formula	symmetry	lab value	functional	average volume per atom [Å^3/atom]
rock-salt SrO	-	volume = 17.01 Å³/atom (diffraction)	vdW-DF-cx	16.9
BaGeSi<sub>3</sub>O<sub>9</sub>	Ama2, No. 40	-	DFT (r2SCAN)	12.7